CrNbWN₃ [R32] was studied in SevenNet-l3i5 (machine-learned potential) (remark: without LO-TO splitting), where its highest Γ-point phonon frequency equals 565 cm⁻¹.
Within SevenNet-l3i5 (machine-learned potential), ordered ZnS₀.₄Se₀.₄Te₀.₂ [Imm2] (remark: without LO-TO splitting) is found to have a highest Γ-point phonon frequency of 285 cm⁻¹.
palladium monosilicide [F4̄3m] (under an applied pressure of 12 GPa) was studied in GGA-PBE (remark: without LO-TO splitting), where its highest Γ-point phonon frequency equals 382 cm⁻¹.
Within GFN1-xTB (tight binding), InBGaAl₂As₅ [R3m] (remark: without LO-TO splitting) is found to have a highest Γ-point phonon frequency of 606 cm⁻¹.
Within PET-OMat-S (machine-learned potential), anti-Ruddlesden-Popper Ca₄Sb₂O (-1% (001) biaxial strain) (remark: without LO-TO splitting) is found to have a highest Γ-point phonon frequency of 346 cm⁻¹.
Within LDA, Al₃Cd [P6̄m2] (remark: without LO-TO splitting) is found to have a highest Γ-point phonon frequency of 305 cm⁻¹.
Within MACE-MPA-0 (machine-learned potential), Sn₂SrAs₂ [R3̄m] (-0.8% (0001) biaxial strain) (remark: without LO-TO splitting) is found to have a highest Γ-point phonon frequency of 179 cm⁻¹.
Within MACE-MPA-0 (machine-learned potential), PdNi₃ [Fm3̄m] (under an applied pressure of 8 GPa) (remark: without LO-TO splitting) is found to have a highest Γ-point phonon frequency of 244 cm⁻¹.
Y₂CsCAs [P4mm] was studied in GGA-PBEsol (remark: without LO-TO splitting), where its highest Γ-point phonon frequency equals 347 cm⁻¹.
Within GGA-PBE, ordered Sr₀.₅Ca₀.₅RuO₃ [I4̄2m] (remark: without LO-TO splitting) is found to have a highest Γ-point phonon frequency of 643 cm⁻¹.
Within GGA-PBE, NaCl-type cesium iodide (-3% (001) biaxial strain) (remark: without LO-TO splitting) is found to have a highest Γ-point phonon frequency of 69 cm⁻¹. Experimentally, unstrained CsI (Pm-3m) has a highest zone-centre phonon of 63.7 cm⁻¹ (give or take 1.7).
ordered In₀.₅Ga₀.₅Se₀.₅Te₀.₅ [R3m] (+1.5% (0001) biaxial strain) was studied in PET-OMAD-S+D3(BJ) (machine-learned potential) (remark: without LO-TO splitting), where its highest Γ-point phonon frequency equals 251 cm⁻¹.
ordered Ge₀.₆₂₅Si₀.₃₇₅ [P3m1] (-0.8% [112̄0] uniaxial strain) was studied in CHGNet 0.3.0 (machine-learned potential) (remark: without LO-TO splitting), where its highest Γ-point phonon frequency equals 363 cm⁻¹.
boron nitride [P6̄m2] (+3% (0001) biaxial strain) was studied in r2SCAN+rVV10 (remark: without LO-TO splitting), where its highest Γ-point phonon frequency equals 1208 cm⁻¹. When unstrained BN (hexagonal, AA' stacking, P63/mmc) is measured, the highest zone-centre phonon is 1366 cm⁻¹ (Raman spectroscopy).
Within r²SCAN, aluminium sulfide [R3̄] (cell parameters taken from Cr₂S₃) (remark: without LO-TO splitting) is found to have a highest Γ-point phonon frequency of 466 cm⁻¹.
Within PET-OMAD-S+D3(BJ) (machine-learned potential), InSc₃S₃Se₃ [R3m] (remark: without LO-TO splitting) is found to have a highest Γ-point phonon frequency of 347 cm⁻¹.
Within GGA-PBE, ordered PbZr₀.₅Hf₀.₅O₃ [Cm] (remark: without LO-TO splitting) is found to have a highest Γ-point phonon frequency of 696 cm⁻¹.
Within GGA-PBE, Nb2S5 [P2/m] (remark: without LO-TO splitting) is found to have a highest Γ-point phonon frequency of 383 cm⁻¹.
ZrW2 [Fd-3m] (-3.6% biaxial strain in the (001) plane, other dimensions held) was studied in GGA-PBE (remark: without LO-TO splitting), where its highest Γ-point phonon frequency equals 297 cm⁻¹.
NaCl-type scandium bismuthide (+0.5% [111] uniaxial strain) was studied in GGA-PBE (remark: without LO-TO splitting), where its highest Γ-point phonon frequency equals 181 cm⁻¹.
Al₃ScO₆ [Pm] was studied in MACE-MPA-0 (machine-learned potential) (remark: without LO-TO splitting), where its highest Γ-point phonon frequency equals 849 cm⁻¹.
Within PET-OMat-S+D3(BJ) (machine-learned potential), calcium magnesium silicide [Pnma] (+1.6% [001] uniaxial strain) (remark: without LO-TO splitting) is found to have a highest Γ-point phonon frequency of 301 cm⁻¹.
Within PET-MAD-S 1.6 (machine-learned potential), RuCuAl [F-43m] (remark: without LO-TO splitting) is found to have a highest Γ-point phonon frequency of 287 cm⁻¹.
Within LDA, ordered Cd₀.₅Zn₀.₅S [R3m] (remark: without LO-TO splitting) is found to have a highest Γ-point phonon frequency of 351 cm⁻¹.